Calculated properties

crystal	space group	system	functional	remark	result	experiment
Mg4Sb2N	I4/mmm	on the lattice of Mg4Bi2N	DFT (r2SCAN)	-	bulk modulus 54 GPa	-
C6 Ge2 Si5 Sn3	P3m1, No. 156	-	DFT (LDA)	-	computed band gap 0.00 eV	-
Mg14 O24 Si5	Pbam, No. 55	(001) in-plane biaxial strain of +2%	rigid-ion Morse (force field)	-	energy relative to the unstrained cell 7.147 meV/atom; mean in-plane stress, positive in tension 5.509 GPa	-
fcc Pd	-	(111) in-plane biaxial strain of -1.5%	LAK	-	volume 16.1 Å³/atom	unstrained Pd (Fm-3m): volume 14.75 Å³/atom (diffraction)
C5 Ge3 Si6	R3m, No. 160	1 GPa	r2SCAN+rVV10	-	volume 12.9 Å³/atom	-
La4 O12 Ti3	R3̄, No. 148	(0001) in-plane biaxial strain of +1.6%	PBE0	-	computed smallest direct gap 5.116 eV	unstrained La4 O12 Ti3 (R-3): band gap 3.95 eV (powder, diffuse reflectance onset)
Cd1 Mg1 Se1 Te1	P3m1, No. 156	-	hybrid DFT (HSE06)	-	computed smallest direct gap 1.788 eV	-
Fe1 Ni6 Pd2	C2/m, No. 12	-	PET-OMat-S (machine-learned potential)	-	lowest optical phonon at the zone centre (negative if imaginary) 130.3 cm⁻¹	-
NbCrMo4	Cmmm	-	hybrid DFT (HSE06)	-	volume 15.1 Å³/atom	-
Hf1 Ta1	Pm3̄m, No. 221	-	DFT-PBEsol	-	volume 19.3 Å³/atom	-
Ag1 B1 Pt1	P3̄m1, No. 164	-3% strain along the [112̄0] axis, no transverse cell relaxation	hybrid DFT (HSE06)	doubtful: the cells may differ in a second way, such as a distortion that only some of them made, so their differences needn't come from the stated change	density of states within about 0.4 eV of the Fermi level 0.316 states/eV per atom	-
B3 In3 N4 P2	P3m1, No. 156	-	DFT (LDA)	-	density of states within about 0.4 eV of the Fermi level 0.141 states/eV per atom	-
Al1 As4 In4 P1	Cm, No. 8	(001) in-plane biaxial strain of -1%	DFT-PBEsol	-	computed smallest direct gap 0.159 eV	-
Zn2GeO4	I-42d	at 2.5 GPa	hybrid DFT (HSE06)	-	computed smallest direct gap 3.940 eV	Zn2GeO4 (R-3) at ambient pressure: band gap 4.68 eV
H2 O4 U1	Cmce, No. 64	-	DFT-PBEsol	-	hole mass (harmonic mean over directions) 1.691 m_e	-
Pb1 Rb2 Te2	Ibam, No. 72	(001)-plane biaxial strain: +1.5%, cell clamped out of plane	DFT (r2SCAN)	-	computed band gap 1.75 eV	-
Al2 Ga6 S3 Se5	P3m1, No. 156	4 GPa	HSE06+D3	-	lattice constant a 3.615 Å; lattice constant c 30.35 Å; density 4.656 g/cm³; mean distance to the nearest neighbour 2.374 Å; shortest distance from Al to its first shell of neighbours 2.305 Å; longest distance from Al to its first shell of neighbours 2.468 Å	-
H1 I3	P2₁/m, No. 11	-	r2SCAN+D3(BJ)	without LO-TO splitting	highest zone-center phonon frequency 2226 cm-1	-
Ga1 O3 V1	P6₃/mmc, No. 194	-	DFT (r2SCAN)	-	volume 10.4 Å³/atom	-
HfSn4Se10	P-3m1	+1.5% biaxial strain in the (0001) plane	r2SCAN+D3(BJ)	-	volume 26.5 Å³/atom	-
Se1 Sr4 Te3	Cmmm, No. 65	constrained to the Ca₄SeTe₃ lattice	DFT (r2SCAN)	-	bulk modulus 67 GPa	-
Ge1 Si5 V3	C2, No. 5	-	DFT (r2SCAN)	-	density 5.272 g/cm³; mean distance to the nearest neighbour 2.475 Å; lattice constant a 4.573 Å; lattice constant b 7.922 Å; lattice constant c 6.362 Å; β of the conventional cell 90.04 °	-
B4 Fe1	Pnnm, No. 58	(001)-plane biaxial strain: +3%, cell clamped out of plane	M11-L	-	density of states within about 0.2 eV of the Fermi level 0.354 states/eV per atom	-
LaBiO4	C2/c	-	hybrid DFT (HSE06)	-	formation energy -2.03 eV/atom	-
Hf6 Mo1 Si1	Pm3̄, No. 200	-	r2SCAN+rVV10	-	density of states within about 0.2 eV of the Fermi level 1.607 states/eV per atom	-
quaternary Heusler MnFeCoGa	F-43m	-0.75% biaxial strain in the (001) plane	OFR2	-	density of states within about 0.2 eV of the Fermi level 1.251 states/eV per atom; mean Fermi velocity 1.634 10⁵ m/s; spin polarisation near the Fermi level -29.06 %; largest spin moment on one atom 2.554 μB	-
Co2 In1 Mn1 N1	P4/mmm, No. 123	-	DFT-PBEsol	-	bulk modulus 153 GPa	-
Co1 Ni9 Pt2	P4/mmm, No. 123	+1.6% uniaxial deformation along [100]	DFT-PBEsol	-	computed band gap 0.00 eV	-
Ir1 O4 Sr2	I4/mmm, No. 139	-	DFT-PBEsol	doubtful	elastic constant C44 59.15 GPa; Poisson's ratio (Hill average) 0.315; longitudinal speed of sound in a polycrystal 5.583 km/s; transverse speed of sound in a polycrystal 2.899 km/s; elastic Debye temperature 405.0 K	-
gamma′-Ni₃Al	Pm3̄m, No. 221	+0.8% uniaxial deformation along [111]	hybrid DFT (HSE06)	-	net magnetic moment 0.30 μB/atom	unstrained Ni3Al (Pm-3m): saturation moment per atom 0.0563 μB (magnetization measurement)
Fe1 Ge2 Mn1 Zr1	I4̄m2, No. 119	(110) in-plane biaxial strain of +2%	DFT-PBEsol	-	strain normal to the (110) plane -1.344 %	-
Ba1 Ca2 S8 Sr1	P422, No. 89	-	DFT-PBEsol	-	lowest optical phonon at the zone centre (negative if imaginary) 68.83 cm⁻¹	-